As measured, ZrSi (Pnma) has a volume of 17.41 Å³/atom (diffraction). At the hybrid DFT (HSE06) level, α-ZrSi shows a volume per atom of 17.5 Å^3/atom.

According to DFT (r2SCAN), Co7Cu (Fm-3m) (remark: without LO-TO splitting) has a highest Γ-point phonon frequency of 302 1/cm.

At the DFT (r2SCAN) level, ZrPtCoZn (I-4m2) shows a frequency of the lowest Γ-point optical mode (negative values denote imaginary frequencies) of 139.0 1/cm.

According to DFT (PBEsol), SrNiAuCd (R3m) has a N(E) within ~0.2 eV of EF of 0.497 states/eV per atom, a mean carrier speed at the Fermi energy of 5.370 10⁵ m/s, a GH of 22.58 GPa, a Hill Young's modulus EH of 59.37 GPa, a C11 of 107.8 GPa and a C12 of 56.93 GPa.

At the DFT (PBEsol) level, MgCd2ZnO4 (Pmm2) shows a volume per atom of 13.8 Å^3/atom.

At the PBEsol+DMFT level, V4InC2As (P-6m2) shows a largest local d moment surviving at long times in the paramagnet of 0.190 Bohr magnetons, a maximum short-time (τ = 0) d-shell moment of 1.814 Bohr magnetons and a quasiparticle mass renormalization of 1.226.

According to r2SCAN+rVV10+SOC, SbS2 (C2/m) (+1% biaxial strain in the (001) plane) has a theoretical band-gap energy of 0.97 eV.

At the HISS+SOC level, MgBeZn2S4 (P3m1) shows a theoretical lowest direct band-gap energy E_dir of 4.507 eV.